Calculated properties

double perovskite Ba2MgMoO6 / HSE06 / theoretical energy gap 3.47 eV [experiment: band gap 2.7 eV (powder, diffuse reflectance)]
Mg2PbGeP2As2 (C2) / RS-DDH / theoretical energy gap 1.11 eV
KAlSbH (R3m), -2% isotropic strain within the (0001) plane / M06-2X / theoretical energy gap 3.94 eV
YTiAu2Ge2 (P3m1), constrained to the YScAu2Ge2 lattice / HSE06 / theoretical energy gap 0.00 eV
LaAg2Al2 (I4/mmm), at 1.5 GPa / HSEsol / theoretical energy gap 0.00 eV
BaMgTiSe4 (P4/nbm) / HLE16 / theoretical energy gap 1.96 eV
Au3Sn2In (P-6m2) / HSE06 / theoretical energy gap 0.00 eV
BaCuAl3 (I4mm) / HSE06 / theoretical energy gap 0.00 eV
Y3PdZn2 (P-3m1) / LDA / theoretical energy gap 0.00 eV
Cs2LiAg3F6 (C2), constrained to the Cs2Na3LiF6 lattice / PBEsol / theoretical energy gap 1.28 eV
CaMgFe4O6 (C2/m) / HSE06 (remark: doubtful) / theoretical energy gap 2.46 eV
LuLi2GaS4 (I-4) / DD-RSH-CAM / theoretical energy gap 5.16 eV
La3Ga2 (I4/mmm), constrained to the La3Cd2 lattice / HSE06 / theoretical energy gap 0.00 eV
TaMoInC (P-3m1) / HSE06 / theoretical energy gap 0.00 eV
HfS2 (Pca2_1) / HISS+SOC / theoretical energy gap 2.34 eV [experiment: HfS2 (1T octahedral layered, P-3m1): band gap 1.96 eV]
InB4N5 (Imm2) / HSE06 / theoretical energy gap 3.18 eV